First-principles data

Q: What does r2SCAN+rVV10 give for boron nitride (Fmm2, No. 42)?
A: The volume is 8.9 Å³ per atom.
When BN (F-43m) is measured, the volume is 5.91 Å³/atom (diffraction).

Q: What does DFT (PBEsol) give for Ni3Cu2Zn3 (Immm) (+3% biaxial strain in the (001) plane)?
A: The volume is 12.0 Å³ per atom.

Task: estimate the DFT (PBEsol) result for CuNpPO (P4/nmm, No. 129).
Answer: volume 13.9 Å³ per atom
Measurements on it find a volume of 14.57 Å³/atom (100 K, diffraction).

Q: What does r2SCAN+D3(BJ) give for MoWSn2S8 (P3m1, No. 156) (-1.5% uniaxial strain along [1-100]) (remark: doubtful: the cells may differ in a second way, such as a distortion that only some of them made, so their differences needn't come from the stated change)?
A: The volume is 20.0 Å³ per atom.

Q: What does SevenNet-l3i5 (machine-learned potential) give for Hg2Zn3Te5 (I-4m2) (-1.5% biaxial strain in the (001) plane)?
A: The volume is 31.9 Å³ per atom.

Task: estimate the PET-MAD-S 1.6 (machine-learned potential) result for LiGaCl4 (I-4).
Answer: volume 26.9 Å³ per atom

Task: estimate the r2SCAN+SOC result for Hf5IrGa2 (I4/mmm).
Answer: volume 18.6 Å³ per atom

Task: estimate the HSE06 hybrid DFT result for NaCN (Cc) (at 0.5 GPa).
Answer: volume 16.3 Å³ per atom

Q: What does r2SCAN meta-GGA give for AgZn2GaS4 (Fmm2)?
A: The volume is 20.5 Å³ per atom.

Q: What does rev-vdW-DF2 give for Ga4Se3S (P63mc) (at 3 GPa)?
A: The volume is 22.4 Å³ per atom.

Q: What does GFN1-xTB (tight binding) give for Ga6As5Sb (P3m1, No. 156)?
A: The volume is 24.9 Å³ per atom.

Task: estimate the DFT (PBEsol) result for HgPb5Se6 (C2/m, No. 12) (+1.5% biaxial strain in the (001) plane).
Answer: volume 27.8 Å³ per atom

Task: estimate the r2SCAN meta-GGA result for GaZnCu2Te4 (Fmm2, No. 42).
Answer: volume 27.0 Å³ per atom

Task: estimate the HSE06 hybrid DFT result for RhPt5Al4 (P4/mmm).
Answer: volume 14.3 Å³ per atom

Task: estimate the PET-OMAD-S (machine-learned potential) result for GaZnCu6 (P-6m2, No. 187).
Answer: volume 11.9 Å³ per atom

Q: What does HSE06+D3(BJ) give for NpOI (P4/nmm, No. 129)?
A: The volume is 23.0 Å³ per atom.
Experimentally, NpOI (P4/nmm) has a volume of 25.14 Å³/atom (diffraction).

Q: What does DFT-LDA give for GaPt2Fe (P4/mmm, No. 123)?
A: The volume is 13.6 Å³ per atom.

Task: estimate the r2SCAN meta-GGA result for AgCoTa (Cmcm, No. 63) (-1.6% uniaxial strain along [010]).
Answer: volume 15.2 Å³ per atom

Q: What does WC give for In3Sc4N7 (I4/mmm, No. 139) (at 12 GPa)?
A: The volume is 11.2 Å³ per atom.

Task: estimate the DFT (PBEsol) result for SmScSi (I4/mmm) (+2.4% biaxial strain in the (100) plane).
Answer: volume 24.2 Å³ per atom
When unstrained SmScSi (I4/mmm) is measured, the volume is 23.48 Å³/atom (diffraction).

Task: estimate the bond-order (force field) result for Cd2SeTe (Pmn21, No. 31).
Answer: volume 30.6 Å³ per atom

Q: What does DFT (PBEsol) give for Nb2Ca4O9 (P63/m, No. 176)?
A: The volume is 13.7 Å³ per atom.

Q: What does r2SCAN+D3(BJ) give for Ti2WS4Se2 (P-6m2, No. 187)?
A: The volume is 20.0 Å³ per atom.

Task: estimate the PET-OMat-S (machine-learned potential) result for Li3PtNb2 (Pmm2, No. 25) (remark: doubtful: it relaxed to a cell whose proportions differ from the given one's by over 8%).
Answer: volume 16.3 Å³ per atom